First-principles data

AlB3O6 in C2, #5
functional: HSE06
calculated VBM–CBM gap: 7.39 eV

Ru2YB2 in I4/mmm, #139
functional: r2SCAN
calculated VBM–CBM gap: 0.00 eV

AgNdAs2 in P4/nmm, #129
functional: PBE
remark: 4f levels left out
calculated VBM–CBM gap: 0.00 eV

Ba2CO2F4 in C2/m, #12
functional: HSE06
calculated VBM–CBM gap: 7.73 eV

HfScBr4F2 in P-1, #2
functional: r2SCAN+rVV10
calculated VBM–CBM gap: 0.00 eV

SnMnAu2 in Fm-3m, #225
functional: PBE
calculated VBM–CBM gap: 0.00 eV

MgMnO3 in R-3
functional: HSE06
calculated VBM–CBM gap: 4.29 eV

TcCoO3 in R-3, #148
functional: r2SCAN
calculated VBM–CBM gap: 0.88 eV

PdCs2Cl6 in Fm-3m, #225
functional: HSE06
calculated VBM–CBM gap: 2.48 eV

RhYTe in Pnma, #62, NM calculation
functional: PBE
calculated VBM–CBM gap: 0.00 eV

C3S2 in Cmce, #64
functional: HSE06
calculated VBM–CBM gap: 2.42 eV

SnAgF8 in Cm, #8
functional: PBE
calculated VBM–CBM gap: 0.56 eV

hcp Cd
functional: r2SCAN
calculated VBM–CBM gap: 0.00 eV
experiment: band gap 0 eV (a metal, no gap)

AgPt3 in I4/mmm, #139
functional: r2SCAN
calculated VBM–CBM gap: 0.00 eV

HgSiTe3 in C2/m
functional: vdW-DF3-opt2
calculated VBM–CBM gap: 0.22 eV

Ca(BrO3)2 in Fdd2
functional: HSE06
calculated VBM–CBM gap: 5.96 eV

W2CuTlO8 in P2, #3
functional: HSE06
calculated VBM–CBM gap: 0.70 eV

Tl2CdF4 in C2/m
functional: r2SCAN
calculated VBM–CBM gap: 3.32 eV

RhNiCr in Ama2, #40
functional: r2SCAN
calculated VBM–CBM gap: 0.00 eV

YbPbF4 in I41/amd, #141
functional: HSE06
calculated VBM–CBM gap: 1.66 eV

Cu2BaGeS4 in I-42m, #121
functional: HSE06
calculated VBM–CBM gap: 1.95 eV
experiment: Cu2BaGeS4 (P3121): band gap 2.49 eV (UV-vis diffuse reflectance)

H3IO2 in P21, #4
functional: r2SCAN+D4
calculated VBM–CBM gap: 1.79 eV

HfPdS2 in Pnma, #62
functional: HSE06
calculated VBM–CBM gap: 1.44 eV

TaLi3O4 in Pmn21, #31
functional: HSE06
calculated VBM–CBM gap: 7.00 eV
experiment: TaLi3O4 (alloy, Fm-3m): band gap 4.65 eV